Simulation summary

[GGA-PBEsol] TaC (space group P3m1), at p = 8 GPa: mean atomic volume = 13 Å³ per atom; vs experiment: TaC (Fm-3m) at ambient pressure: volume 11.04 Å³/atom (diffraction)
[GGA-PBEsol] CrP₂ (space group P6/mmm) (remark: not the ground state): mean atomic volume = 13 Å³ per atom
[GGA-PBEsol] ordered Ga₀.₅Al₀.₅N (space group R3̄m): mean atomic volume = 9 Å³ per atom
[GGA-PBE] rutile SnO2 (space group P42/mnm), +1.5% uniaxial strain along [001]: mean atomic volume = 13 Å³ per atom; vs experiment: unstrained SnO2 (P42/mnm): volume 11.92 Å³/atom (diffraction)
[MACE-MPA-0 (machine-learned potential)] Al₄Cu₂NiPt (space group Pmmm), -2% isotropic strain within the (001) plane (remark: doubtful: it relaxed to a cell whose proportions differ from the given one's by over 8%): mean atomic volume = 13 Å³ per atom
[GGA-PBEsol] NiIrRu₂ (space group P2/m), at p = 5 GPa: mean atomic volume = 13 Å³ per atom
[PET-OMAD-S+D3(BJ) (machine-learned potential)] Cs3YBr6 (space group Fm-3m), at 1.5 GPa: mean atomic volume = 40 Å³ per atom
[SevenNet-0 (machine-learned potential)] isoferroplatinum (FePt₃) (remark: not the ground state): mean atomic volume = 15 Å³ per atom; vs experiment: volume 14.42 Å³/atom (diffraction)